La<sub>2</sub>Pb<sub>5</sub>Sn<sub>3</sub> [Cmmm, No. 65], (010) surface by PET-MAD → adsorption energy of whole H2O by a learned potential, which relaxed the structures -0.21 eV
CrNaO<sub>4</sub>Sn [Pmc2<sub>1</sub>, No. 26] by r²SCAN → bulk modulus 148 GPa
ordered Mg<sub>0.6</sub>Zn<sub>0.4</sub>O [I4/mmm, No. 139] by r²SCAN → volume 9.5 Å³/atom
Sm2Mg2NiCuBi4 [P3m1] by HSE06+D3 (remark: 4f levels left out) → calculated band gap 0.20 eV
Ge<sub>11</sub>O<sub>24</sub>Pd [C2/c, No. 15] by r²SCANh → energy of formation -1.67 eV/atom
Br<sub>6</sub>SnV<sub>2</sub> [P-31c, No. 163] by r²SCAN+rVV10 → volume 28.6 Å³/atom
Cs<sub>8</sub>I<sub>6</sub>Pd [I4/mmm, No. 139], (312) surface by r²SCAN+rVV10 → surface energy 0.22 J/m2
zirconium ditelluride (ZrTe<sub>2</sub>) [P6<sub>3</sub>mc, No. 186] by r²SCAN+rVV10 → energy of formation -1.05 eV/atom; vs experiment: ZrTe2 (P-3m1): formation enthalpy -1.016 eV/atom (powder, 298.15 K, fluorine combustion calorimetry)